Cs4Cu2PdS6 in P-1
functional: r²SCANh
volume: 29 Å³/atom

LuN in Fm-3m
functional: r²SCAN+rVV10
volume: 13 Å³/atom
expt.: volume = 13.53 Å³/atom (diffraction)

RbCu3S2 in P-3m1
functional: r²SCAN+rVV10
volume: 24 Å³/atom

Lu2C2IBr in Cm
functional: r²SCAN+rVV10
volume: 21 Å³/atom